DFT results

Formula; Symmetry; Case; Theory; Remark; Result; expt.
Li₂Ni₄GeSi; Pmmn, #59; -; r2SCAN+rVV10; -; formation energy per atom -0.40 eV atom⁻¹; -
ordered In₂Se₂.₅S₀.₅; I-4m2, #119; -; r2SCAN+rVV10; -; V/N 26.4 Å³ per atom; -
Ni5GeSb; Cmcm; -; r2SCAN; -; "G-modulus 33 GPa; modulus of elasticity 84 GPa"; -
Gd₆O(CO₃)₆(OH)₄; P3, #143; -; r2SCAN; -; V/N 10.4 Å³ per atom; -
Cr3Sb5O16; C2/c; -; r2SCAN+U; -; "volumetric mass density 6.20 g/cm^3; formation energy with respect to competing phases 12 meV per atom"; -
RhIr₂S₄; C2/m, #12; -; r2SCAN+rVV10; -; "G-modulus 89 GPa; modulus of elasticity 230 GPa"; -
Na2BiNbO6; R3; (10-11) surface; r2SCAN; perhaps lowered by a distortion; E_surf 0.82 J/m²; -
LiTaO2; P63/mmc; interstitial H; the study of a defect (r2SCAN+rVV10, against HSE06's band edges); -; "defect formation energy at mid-gap under the most favorable growth conditions 2.80 eV; formation energy of interstitial H⁺ with the Fermi level at the valence band maximum 1.45 eV"; -
Sr₃WN₄; Pmn2₁, #31; -; r2SCAN+rVV10; -; formation energy per atom -1.17 eV atom⁻¹; -
Hg₂CdTeSe₂; Cmc2₁, #36; -; HSE06; -; theoretical Eg 0.45 eV; -
CrTaO4; Cmmm; -; r2SCAN+U; -; volumetric mass density 7.57 g/cm^3; -
CeSc8Ge2S8; P2/m; -; r2SCAN; -; V/N 20.4 Å³ per atom; -
Nb₃Ni₄P₄S₄; R3m, #160; -; r2SCAN; -; "volumetric mass density 5.24 g/cm^3; formation energy with respect to competing phases 125 meV per atom; E_coh per atom 4.99 eV atom⁻¹; Fermi-level density of states 0.38 per eV per atom"; -
Li₂Ag₈Pb₅Mg₅S₂₀; I-4, #82; V_Ag⁰ defect, in the silver-rich limit; r2SCAN+rVV10; -; E_form 1.33 eV; -
TaNbSnC; P-3m1, #164; -; r2SCAN; -; "volumetric mass density 9.94 g/cm^3; formation energy with respect to competing phases 90 meV per atom; E_coh per atom 6.73 eV atom⁻¹; Fermi-level density of states 0.36 per eV per atom"; -
CsCuHfSe₃; Cmcm, #63; -; HSE06; -; theoretical Eg 1.17 eV; band gap = 1.2 eV (powder, diffuse reflectance)
LaZr₂N₃; P6₃/mmc, #194; -; r2SCAN; -; K0 209 GPa; -
(H₃O)₃(NO₂)(NO₃)₄; P6₃, #173; -; r2SCAN+rVV10; -; magnetization M 0.00 μ_B/atom; -
Y₆MoH₆O₆; R-3, #148; -; r2SCAN+rVV10; -; V/N 13.2 Å³ per atom; -
ReB2-type ruthenium diboride; -; -; r2SCAN; -; K0 312 GPa; RuB2 (Pmmn): bulk modulus = 281 GPa (X-ray diffraction under pressure)
Ba₂ScZrO₅F; P4mm, #99; ion: H, by: interstitial, directions: 1; HSE06 (on a learned potential's structures, which DFT didn't relax again where its forces were small, with any size correction from that potential's own relaxations, and in HSE06's lattice); -; HSE06 migration barrier of interstitial H along the lowest-energy path 0.28 eV; -
CaSc8SiS10; P-1; -; r2SCAN; -; K0 72 GPa; -
CoGa₃(111) surface; P4₂/mnm, #136; -; the study of adsorption in HSE06+D4 (starting from r2SCAN+rVV10's structures); on one of two sides that nearly tie; E_ads(H) from HSE06+D4 -0.62 eV; -
Cu₂Th₃S₇; P1, #1; -; r2SCAN; -; formation energy per atom -1.72 eV atom⁻¹; -
ordered Ga₀.₅Al₀.₅N; I-42d, #122; -; a search for surface states (r2SCAN); may differ on a face or cut of like energy; "theoretical portion of the bandgap spanned by surface states 0.68 eV; theoretical in-gap extent of occupied surface states above the bulk VBM 0.32 eV; theoretical band gap narrowing due to unoccupied surface states 0.36 eV"; -
Cs₂SrF₄; Pbam, #55; -; r2SCAN; -; K0 30 GPa; -
Co₃Ir₂Ga₄Al; C2/m, #12; -; r2SCAN; -; "volumetric mass density 11.45 g/cm^3; formation energy with respect to competing phases 44 meV per atom; E_coh per atom 4.73 eV atom⁻¹; Fermi-level density of states 0.27 per eV per atom"; -
TaBe; Cmcm; (001) surface; r2SCAN; -; E_surf 3.06 J/m²; -
Ho2ReB6; Pbam; -; r2SCAN; -; K0 219 GPa; -
LiAsTeO₆; P-42₁m, #113; -; r2SCAN+rVV10; -; formation energy per atom -1.38 eV atom⁻¹; -
MoOsB₄; Pmma, #51; -; r2SCAN; -; V/N 9.2 Å³ per atom; -
LiRhGeO₄; P4₁22, #91; -; HSE06; -; V/N 10.3 Å³ per atom; -